Simulation summary

P-phase NbNaO$_3$ was studied in vdW-DF-cx, where its formation energy from the elements equals -2.60 eV atom⁻¹. Measurements on it find a formation enthalpy of -2.7277 eV/atom (298 K).
Within BEEF-vdW, CsCl-type CsI (Pm-3m) is found to have a longitudinal sound velocity of 2.00 km/s, a shear wave velocity of 1.16 km/s and a Debye temperature θ$_D$ of 101 K. Experimentally, it has a longitudinal speed of sound of 2.225 km/s (CsCl type, 286 K, Hill average of single-crystal elastic constants, ultrasonic pulse), a transverse speed of sound of 1.276 km/s (CsCl type, 286 K, Hill average of single-crystal elastic constants, ultrasonic pulse) and a Debye temperature of 115 K (from elastic constants).
Within r²SCANh, Cd$_4$As$_2$Br$_3$ (Pa-3) (using the r2SCAN-rVV10 relaxed structure) is found to have a calculated electronic band gap of 1.98 eV.
Within rev-vdW-DF2, Sr2SnS3F2 (Pnma) is found to have a calculated minimum direct band gap of 1.92 eV.
Within revPBE+D3, aragonite-type SrCO$_3$ is found to have a formation energy from the elements of -2.29 eV atom⁻¹. Experimentally, it has a formation enthalpy of -1218.7 kJ/mol (strontianite, 298 K).
VAg$_2$I$_3$O$_{11}$ (Pbca) was studied in HSE06, corrected for spin-orbit coupling, where its formation energy from the elements equals -0.60 eV atom⁻¹.
BiMn2O5 (Pbam) was studied in HSE06, where its elastic stiffness coefficient c$_{33}$ equals 288 GPa, its elastic stiffness coefficient c$_{44}$ equals 81.4 GPa and its elastic stiffness coefficient c$_{66}$ equals 71.5 GPa.
corundum-type V2O3 (R-3c) was studied in r²SCAN0, where its bulk elastic modulus equals 239 GPa. In the lab, it shows a bulk modulus of 175 GPa (karelianite, isothermal, high-pressure XRD).
Within vdW-DF2, rutile FeF$_2$ (P4$_2$/mnm) is found to have a formation energy from the elements of -2.29 eV atom⁻¹. In experiments on it, the formation enthalpy is -168 kcal/mol (rutile).
A-type La$_2$O$_3$ was studied in MS2, where its formation energy from the elements equals -3.50 eV atom⁻¹. When it is measured, the formation enthalpy is -1797 kJ/mol, or -3.7249 eV/atom.
Within PBE+D3, hexagonal WC is found to have a cell volume per atom of 10.3 Å³/atom. In the lab, it shows a volume of 10.32 Å³/atom (diffraction).
tetragonal FeTe was studied in r²SCAN+rVV10, where its cohesive energy E$_{coh}$ equals 3.82 eV atom⁻¹. Experimentally, it has a cohesive energy of 650 kJ/mol, or 3.37 eV per atom (heats of formation).
Within SCAN, calcite CaCO$_3$ is found to have an effective isotropic shear modulus μ of 32.1 GPa, an isotropic Young's modulus of 85.5 GPa, an effective isotropic Poisson ratio of 0.332, an elastic stiffness coefficient c$_{11}$ of 160 GPa, an elastic stiffness coefficient c$_{12}$ of 72.2 GPa and an elastic stiffness coefficient c$_{13}$ of 62.2 GPa. In the lab, it shows a shear modulus of 30.6 GPa (calcite, isotropic polycrystalline average), a Young's modulus of 85 GPa (calcite), a Poisson's ratio of 0.31 (calcite), a C11 of 137.4 GPa (calcite, single crystal, 298 K), a C12 of 57.9 GPa (Brillouin spectroscopy) and a C13 of 54.64 GPa (calcite, single crystal, 300 K).
Within r²SCAN+rVV10, wolframite-type MoMgO$_4$ is found to have a formation energy from the elements of -2.53 eV atom⁻¹. Measurements on MoMgO4 (C2/m) find a formation enthalpy of -329.9 kcal/mol (298 K).
Within LAK, B1 RbH is found to have a formation energy from the elements of -0.30 eV atom⁻¹. As measured, it has a formation enthalpy of -54.3 kJ/mol (B1, 298.15 K).
Li$_2$GeO$_3$ (Cmc2$_1$) was studied in revPBE+D3, where its cell length a equals 9.556 Å, its length of lattice vector b equals 5.435 Å and its lattice parameter c equals 4.868 Å. Experiment gives Li2GeO3 (Cmc21) a = 9.634, b = 5.481, c = 4.843 Å (diffraction, on the paper's own axes).